Simulation summary

We ran r2SCAN+rVV10 with independent particles and HSE06's gap, where absorption reaches 1 per μm on AuKS (space group Cmcm) (remark: by direct transitions alone, 0.48 eV above the indirect gap) and found that its photon energy at which absorption reaches 1 per μm is 3.46 eV.

When PtBa2 (space group R-3m) is calculated with PBEsol with the coupling to phonons, the Sommerfeld coefficient γ is 3.47 mJ/(mol K²).

When BiLaO4 (space group C2/c) is calculated with r²SCAN, the energy of formation is -2.1 eV/atom.

In the lab, BiTe (P-3m1) shows a formation enthalpy of -34 kJ/mol (298 K, EMF of concentration cells). When tsumoite (bismuth monotelluride) is calculated with r²SCAN, the energy of formation is -0.2 eV/atom.